| compound | space group | case | method | result | experiment |
|---|---|---|---|---|---|
| NaNb2O4 | Pnnm | - | r²SCAN+rVV10 | mean atomic volume 12.5 Å³ per atom | - |
| ScMnCo4 | F-43m | - | DFT-PBE | magnetization M 1.54 μB per atom | - |
| cubic K2TeBr6 | Fm-3m | - | r²SCAN+rVV10 | magnetization M 0.00 μB per atom | - |
| NiB2O4 | C2/c | - | DFT-PBE | ρ 4.36 g/cc; decomposition energy (negative if stable) 77 meV per atom; crystal binding energy relative to isolated atoms 6.10 eV per atom | - |
| LiVTe2 | C2/m | - | r²SCAN+rVV10 | magnetization M 0.51 μB per atom | - |
| Rb2BeCo2S4 | P42/nnm | - | DFT (r2SCAN) | maximum magnetic moment on an individual atom 2.22 Bohr magnetons; μ_0M 0.00 T; lowest energy among non-FM spin configurations, referenced to FM -130 meV per magnetic atom | - |
| KNa3O2 | I-42d | - | hybrid DFT (HSE06) | calculated energy band gap 3.27 eV | - |
| Pd3Tl | Pm-3m | - | DFT (r2SCAN) | magnetization M 0.00 μB per atom | - |
| CrVO3 | R3c | start: HSE06 | DFT (HSE06) | HSE06 starting-point band gap for G0W0 3.06 eV | - |
| LiAs5O12 | Cm | - | r²SCANh | magnetization M 0.00 μB per atom | - |
| MnICl | Pmn21 | - | r²SCAN+U+rVV10 | maximum magnetic moment on an individual atom 4.48 Bohr magnetons; μ_0M 0.00 T; lowest energy among non-FM spin configurations, referenced to FM -23 meV per magnetic atom | - |
| α-Cs2MoO4 | Pnma | - | r²SCAN+U | mean atomic volume 23.2 Å³ per atom | volume = 23.15 Å³/atom (diffraction) |